{"formula": "Mg2CdZn3O6", "sg": "P3m1", "case": "P substituting for O (site 5 of 6), 1 in 18", "xc": "LDA", "remark": "doubtful: it includes the strain energy of another functional's geometry", "substitution energy E_sub [eV]": 4.6}
{"formula": "MgSn2Ge3O6", "case": "2D form", "xc": "PBE", "remark": "doubtful", "ionisation energy [eV]": 5.3}
{"formula": "As2Te3 (arsenic telluride)", "sg": "C2/m", "case": "2D form, N = 2 layers", "xc": "PBEsol+D3", "theoretical bandgap [eV]": 0.5, "measured": "bulk As2Te3 (monoclinic, C2/m): band gap = 1.0 eV (0 K)"}
{"formula": "HfMoAs4(010)", "sg": "Cm", "case": "slab thickness = 10.1 Å", "xc": "PBE", "electron work function [eV]": 4.4}
{"formula": "KTlCl2", "sg": "P4/mmm", "xc": "PBE", "mass per unit volume [g cm⁻³]": 3.878, "⟨dNN⟩ [angstrom]": 3.223, "mean nearest-neighbour (NN) distance of potassium for a coordination number of 6 [angstrom]": 3.228, "mean nearest-neighbour (NN) distance of thallium for a coordination number of 6 [angstrom]": 3.228}
{"formula": "Ba2PtLiAs2", "sg": "Amm2", "xc": "PET-MAD-S 1.6 (machine-learned potential)", "average volume per atom [Å^3/atom]": 26}
{"formula": "MgSiO3 (magnesium metasilicate)", "sg": "C2/m", "xc": "TPSS", "electron effective mass m* [m₀]": 0.42}
{"formula": "bcc iron(001)", "sg": "Im-3m", "case": "slab thickness = 8.5 Å", "xc": "PBE", "⟨dNN⟩ [angstrom]": 2.453, "height difference between the highest and lowest nuclei in the film [angstrom]": 7.169, "minimum nearest-neighbour distance [angstrom]": 2.442}
{"formula": "calcite-type lutetium borate", "case": "germanium substituting for boron (Ge_B), 1-in-6 replacement", "xc": "PBE", "net spin magnetic moment per cell [Bohr magnetons]": 0.999}
{"formula": "Fe3Ni2", "sg": "R-3m", "xc": "LDA", "magnetic moment [μB/atom]": 1.9, "measured": "Fe0.6Ni0.4 (alloy, Fm-3m): saturation moment per atom = 1.8 μB (experimental value quoted from Swartzendruber et al.)"}
{"formula": "W3TeSe5", "case": "2D form", "xc": "r2SCAN", "remark": "doubtful: the cell and its end members may not have kept one structure", "alloy formation energy referenced to the corresponding WTe2 and WSe2 sheets [meV atom⁻¹]": 8.561}
{"formula": "CdHg4ZnSe6(010)", "sg": "Cm", "case": "slab thickness = 6.4 Å", "xc": "PBEsol", "surface energy σ [J/m²]": 0.2}
{"formula": "ordered Hf0.75Ti0.25Se2", "sg": "C2/m", "xc": "PET-MAD-S 1.6+D3(BJ) (machine-learned potential)", "remark": "without LO-TO splitting", "highest-frequency Γ mode without LO–TO splitting [cm⁻¹]": 255}
{"formula": "YCu", "sg": "Pm-3m", "xc": "LDA", "average volume per atom [Å^3/atom]": 19}
{"formula": "V2NbC3", "sg": "P-3m1", "xc": "r2SCAN", "average volume per atom [Å^3/atom]": 10}
{"formula": "orthorhombic germanium selenide", "case": "2D form, N = 2 layers", "xc": "rev-vdW-DF2", "remark": "doubtful", "cleaving energy [J/m²]": 0.5}
{"formula": "TiCu(11-20)", "sg": "P-6m2", "case": "slab thickness = 4.0 Å", "xc": "LDA", "density of electronic states g(E) within roughly 0.2 eV on either side of the Fermi level [states/eV per atom]": 1.283}
{"formula": "MoIr", "sg": "P-6m2", "case": "(11-20) surface, 9.6 Å film", "xc": "PBEsol", "surface energy σ [J/m²]": 3.4}
{"formula": "Ge2Sb2Te5", "sg": "Cm", "case": "(010) surface, 9.0 Å film", "xc": "PBEsol", "remark": "doubtful: the cell's symmetry or starting geometry may have kept it from a lower structure", "surface energy σ [J/m²]": 0.3}
{"formula": "chalcopyrite cadmium germanium arsenide", "xc": "PET-MAD-S 1.6+D3(BJ) (machine-learned potential)", "Voigt–Reuss–Hill shear modulus [GPa]": 29.58, "modulus of elasticity (Hill average) [GPa]": 76.85, "C11 [GPa]": 93.98, "C12 [GPa]": 52.28, "C13 [GPa]": 50.80, "C33 [GPa]": 80.29, "measured": "shear modulus = 29.5 GPa, Young's modulus = 74 GPa, C11 = 98 GPa (single crystal), C12 = 59.6 GPa (tetragonal, single crystal, 298 K), C13 = 59.6 GPa (single crystal), C33 = 86.6 GPa (single crystal)"}
{"formula": "ordered Cd0.5Hg0.5Te(11-20)", "sg": "P3m1", "case": "slab thickness = 9.2 Å", "xc": "LDA", "remark": "doubtful: it includes the strain energy of another functional's geometry", "surface energy σ [J/m²]": 0.3}
{"formula": "PtNiGeSi", "sg": "P2_1/m", "case": "neutral antisite germanium on the platinum sublattice (Ge_Pt), 32 atoms per supercell, pure elements as reference", "xc": "AM05", "remark": "doubtful: it includes the strain energy of another functional's geometry", "formation energy [eV]": 2.4}
{"formula": "ordered CaSnSi0.5Ge0.5O5", "sg": "C2", "xc": "SevenNet-0 (machine-learned potential)", "heat of formation [eV/atom]": -2.3}
{"formula": "rocksalt indium monotelluride", "xc": "PBE", "density of electronic states g(E) within roughly 0.4 eV on either side of the Fermi level [states/eV per atom]": 0.417}
{"formula": "Hf6Se10TeS", "case": "sheet", "xc": "PBE", "⟨dNN⟩ [angstrom]": 2.665, "height difference Δz between the highest and lowest atoms [angstrom]": 3.466, "a-axis lattice constant [angstrom]": 7.570, "lattice parameter b [angstrom]": 9.984, "mean nearest-neighbour (NN) distance of tellurium for a coordination number of 3 [angstrom]": 2.906, "mean nearest-neighbour (NN) distance of sulfur for a coordination number of 3 [angstrom]": 2.552}
{"formula": "GeSiN2O(010)", "sg": "Cm", "case": "slab thickness = 7.5 Å", "xc": "PBE", "surface energy σ [J/m²]": 1.8}
{"formula": "ordered Sn0.25Ge0.5Si0.25O2", "sg": "C2/m", "case": "aluminum substituting for tin (Al_Sn), 1-in-4 replacement", "xc": "PBEsol", "substitution energy E_sub [eV]": -2.5}
{"formula": "rutile ruthenium dioxide(001)", "case": "slab thickness = 7.7 Å", "xc": "PBE+D2", "remark": "doubtful: it includes the strain energy of another functional's geometry", "surface energy σ [J/m²]": 2.2}
{"formula": "CrF3 (chromium(III) fluoride)", "sg": "R-3c", "case": "nickel substituting for chromium (Ni_Cr), 1-in-8 replacement", "xc": "PBEsol", "a-axis lattice constant [angstrom]": 4.932, "unit cell dimension c [angstrom]": 13.18, "mean dopant–neighbour distance over the 6 closest atoms [angstrom]": 1.949, "relative change in mean atomic volume [%]": -0.143}
{"formula": "MnSnCl6", "sg": "R3", "case": "2D form, layer number N = 1", "xc": "rev-vdW-DF2", "heat of formation [eV/atom]": -1.1}
{"formula": "LaBN2", "sg": "P-1", "case": "neutral B vacancy (site 1 of 3), 24-atom cell", "xc": "RPBE+D3", "theoretical max. energy gap near EF [eV]": 1.358, "theoretical energy of the lowest unoccupied state relative to the highest occupied state [eV]": 0.171}
{"formula": "ordered Mg0.75Zn0.25Se", "sg": "R-3m", "xc": "PBE+D3(BJ)", "theoretical minimum direct band gap [eV]": 1.479}